compound & space group & system & functional & remark & result & expt. \\
\hline
Cr2Mo3 & P4/mmm, #123 & - & DFT-LDA & - & average DOS within approximately ±0.2 eV of the Fermi level 0.642 states/eV per atom & - \\
Ge2Li & R-3m, #166 & - & rSCAN & - & average DOS within approximately ±0.2 eV of the Fermi level 0.316 states/eV per atom; ⟨vF⟩ 7.234 10⁵ m/s & - \\
Ga2MgSc4Zn & P4/mmm, #123 & - & GGA-PBEsol & - & average DOS within approximately ±0.2 eV of the Fermi level 0.712 states/eV per atom & - \\
FeGa4Sc2Sn2 & I4/mmm, #139 & (001)-plane biaxial strain: +1.5% & GGA-PBEsol & - & average DOS within approximately ±0.2 eV of the Fermi level 0.267 states/eV per atom; ΔE vs. the undeformed cell 4.178 meV atom⁻¹; mean in-plane stress (negative in compression) 2.433 GPa & - \\
Pd3Pt3Rh2 & C222, #21 & - & HSE06 hybrid DFT & - & average DOS within approximately ±0.2 eV of the Fermi level 1.098 states/eV per atom & - \\
AgMg4Pt2 & R-3m, #166 & (0001)-plane biaxial strain: -0.8% & SCAN & - & average DOS within approximately ±0.2 eV of the Fermi level 0.345 states/eV per atom & - \\
Al2CoNi & P4/mmm, #123 & - & GAM & - & average DOS within approximately ±0.2 eV of the Fermi level 0.643 states/eV per atom; ⟨vF⟩ 3.345 10⁵ m/s & - \\
Ir3Ni & P4/mmm, #123 & - & HSE06 hybrid DFT & - & average DOS within approximately ±0.2 eV of the Fermi level 0.578 states/eV per atom; ⟨vF⟩ 7.447 10⁵ m/s & - \\
Ni2TiZn & P4/mmm, #123 & - & r2SCAN+rVV10 & - & average DOS within approximately ±0.2 eV of the Fermi level 0.759 states/eV per atom; ⟨vF⟩ 3.241 10⁵ m/s & - \\
perovskite-type Mn4C & Pm-3m & +1.2% uniaxial strain along [001] & r2SCAN meta-GGA & - & average DOS within approximately ±0.2 eV of the Fermi level 0.804 states/eV per atom; DOS spin polarization near EF -25.29 %; highest spin moment of any atom 3.936 μB & - \\
Ni3Pt2Sn4 & P3m1, #156 & - & r2SCAN meta-GGA & - & average DOS within approximately ±0.2 eV of the Fermi level 0.436 states/eV per atom; Hill-averaged shear modulus GH 56.83 GPa; modulus of elasticity (Hill average) 150.2 GPa; elastic stiffness c11 211.1 GPa; elastic stiffness c12 121.8 GPa; elastic stiffness c13 83.63 GPa & - \\
NaUO4 & R-3m & +1.2% biaxial strain in the (0001) plane & HSE12s & - & average DOS within approximately ±0.2 eV of the Fermi level 0.168 states/eV per atom; ΔE vs. the undeformed cell 3.477 meV atom⁻¹; mean in-plane stress (negative in compression) 3.471 GPa & - \\
CrAg5 & Cmmm & - & r2SCAN meta-GGA & - & average DOS within approximately ±0.2 eV of the Fermi level 0.287 states/eV per atom; DOS spin polarization near EF -11.87 %; highest spin moment of any atom 4.038 μB & - \\
IrMgSc2 & P4/mmm, #123 & (110) biaxial strain, ε∥ = +1%, ε⊥ = 0 & HSE12s & - & average DOS within approximately ±0.2 eV of the Fermi level 0.353 states/eV per atom; ⟨vF⟩ 6.736 10⁵ m/s & - \\
AgGa2InSc4 & R-3m, #166 & pressurized to 16 GPa & r2SCAN meta-GGA & - & average DOS within approximately ±0.2 eV of the Fermi level 0.735 states/eV per atom & - \\
HfN2VZr & Cm, #8 & lattice parameters set to HfZrTiN2 values & r2SCAN meta-GGA & - & average DOS within approximately ±0.2 eV of the Fermi level 0.399 states/eV per atom & - \\
6R-tantalum(IV) selenide & R3m, #160 & pressurized to 1.5 GPa & rVV10 & - & average DOS within approximately ±0.2 eV of the Fermi level 0.646 states/eV per atom & - \\
AuCrPPt4 & P4/mmm, #123 & - & GGA-PBEsol & - & average DOS within approximately ±0.2 eV of the Fermi level 0.739 states/eV per atom; DOS spin polarization near EF 65.08 %; Hill-averaged shear modulus GH 60.62 GPa; modulus of elasticity (Hill average) 166.9 GPa; elastic stiffness c11 286.4 GPa; elastic stiffness c12 223.5 GPa & - \\
Ta2Cu3 & I4/mmm & - & DFT-LDA & - & average DOS within approximately ±0.2 eV of the Fermi level 0.812 states/eV per atom & - \\
AlCoSc3 & P63/mmc, #194 & - & r2SCAN meta-GGA & - & average DOS within approximately ±0.2 eV of the Fermi level 0.826 states/eV per atom & - \\
AuFe & P4/mmm, #123 & - & r2SCAN+SOC & - & average DOS within approximately ±0.2 eV of the Fermi level 0.584 states/eV per atom; highest spin moment of any atom 3.162 μB; maximum absolute site-resolved orbital moment m_orb 0.051 μB & AuFe (P4/mmm): ordered moment 2.5 μB (film, for Fe) \\
Fe5Mn3 & I4/mmm, #139 & - & GGA-PBEsol & - & average DOS within approximately ±0.2 eV of the Fermi level 1.170 states/eV per atom; DOS spin polarization near EF 52.66 %; Hill-averaged shear modulus GH 105.5 GPa; modulus of elasticity (Hill average) 277.3 GPa; elastic stiffness c11 434.8 GPa; elastic stiffness c12 93.53 GPa & - \\
BiNiPd6 & P4/mmm, #123 & uniaxial [001] strain of +2% & DFT-LDA & - & average DOS within approximately ±0.2 eV of the Fermi level 1.456 states/eV per atom; DOS spin polarization near EF -36.58 %; highest spin moment of any atom 0.586 μB; E_MAE (easy axis > 0) -0.040 meV atom⁻¹; Ku -0.428 MJ/m³; μ_orb of the most magnetic element 0.075 μB & - \\
VFeCoGa & F-43m & -1.6% uniaxial strain along [001] & MS1 & - & average DOS within approximately ±0.2 eV of the Fermi level 0.463 states/eV per atom; ⟨vF⟩ 2.081 10⁵ m/s; DOS spin polarization near EF 99.38 %; highest spin moment of any atom 0.793 μB; ΔE vs. the undeformed cell 0.065 meV atom⁻¹; stress along the uniaxial loading direction (positive for tension) 0.247 GPa & - \\
Rh8Au & I4/mmm & - & r2SCAN meta-GGA & - & average DOS within approximately ±0.2 eV of the Fermi level 1.548 states/eV per atom & - \\
CoNiCl6 & P-31m & - & MS2 & - & average DOS within approximately ±0.2 eV of the Fermi level 0.487 states/eV per atom; DOS spin polarization near EF 100 %; highest spin moment of any atom 0.998 μB & - \\
CaCo5 & P6/mmm, #191 & - & r2SCAN meta-GGA & doubtful: the cells may be in different spin or electronic states, so their differences needn't come from the stated change & average DOS within approximately ±0.2 eV of the Fermi level 1.011 states/eV per atom; DOS spin polarization near EF -80.02 %; highest spin moment of any atom 1.838 μB & - \\
Pt2Mo-type Ni2V & Immm, #71 & +1.5% shear, axes [010] and [100] & r2SCAN meta-GGA & - & average DOS within approximately ±0.2 eV of the Fermi level 0.819 states/eV per atom; ⟨vF⟩ 3.620 10⁵ m/s; ΔE vs. the undeformed cell 1.123 meV atom⁻¹; τ_shear 2.159 GPa & - \\
Au3In3Ni3Pd & P3m1, #156 & - & AM05 & - & average DOS within approximately ±0.2 eV of the Fermi level 0.540 states/eV per atom & - \\
AlBa2Pb & R3m, #160 & - & GGA-PBEsol & - & average DOS within approximately ±0.2 eV of the Fermi level 0.769 states/eV per atom; ⟨vF⟩ 3.308 10⁵ m/s & - \\
BaHg2P2 & P-3m1, #164 & - & r2SCAN+rVV10 & - & average DOS within approximately ±0.2 eV of the Fermi level 0.053 states/eV per atom & - \\
MoRuCo & Amm2 & +0.5% biaxial strain in the (001) plane & r2SCAN meta-GGA & - & average DOS within approximately ±0.2 eV of the Fermi level 0.949 states/eV per atom; ΔE vs. the undeformed cell 1.083 meV atom⁻¹; mean in-plane stress (negative in compression) 2.603 GPa & - \\